Benchmark for MoI2 (Cmce)

Formation energy
- experiment: -105 kJ/mol, or -0.363 eV/atom (formation enthalpy)
- calculated, revPBE+D3: -0.238 eV/atom
- calculated, r2SCAN+U+rVV10: -0.132 eV/atom
- calculated, MS2: -0.403 eV/atom
- calculated, PBE+D3: -0.306 eV/atom
- calculated, r2SCAN+rVV10: -0.437 eV/atom
- calculated, r2SCAN: -0.473 eV/atom
- calculated, r2SCAN+U+rVV10, corrected for spin-orbit coupling: -0.115 eV/atom
- calculated, LDA: -0.388 eV/atom
- calculated, OFR2: -0.429 eV/atom
- calculated, PET-MAD (a learned potential that was trained on r2SCAN), at its own relaxed structure and not DFT's: -0.463 eV/atom
- calculated, PBEsol: -0.397 eV/atom
- calculated, rev-vdW-DF2: -0.349 eV/atom
- calculated, vdW-DF-cx: -0.35 eV/atom
- calculated, r2SCANh: -0.51 eV/atom

Volume
- experiment: 34.64 Å³/atom (diffraction)
- calculated, MS2: 37.99 Å³/atom
- calculated, r2SCAN0: 37.64 Å³/atom
- calculated, r2SCAN+D4: 35.82 Å³/atom
- calculated, r2SCAN: 37.92 Å³/atom
- calculated, HSEsol: 36.02 Å³/atom
- calculated, OFR2: 35.81 Å³/atom
- calculated, PBEsol: 35.44 Å³/atom
- calculated, r2SCANh: 37.82 Å³/atom
- calculated, HSE06+D3: 32.32 Å³/atom
- calculated, PET-OMat (a learned potential that was trained on PBE), at its own relaxed structure and not DFT's: 40.46 Å³/atom
- calculated, optB88-vdW: 35.38 Å³/atom
- calculated, LDA: 32.87 Å³/atom
- calculated, rVV10: 35.49 Å³/atom
- calculated, vdW-DF3-opt2: 34.45 Å³/atom

Density
- experiment: 5.28 g/cm³ (given as specific gravity)
- experiment: 5.278 g/cm³ (298 K)
- calculated, r2SCAN+rVV10: 5.52 g/cm³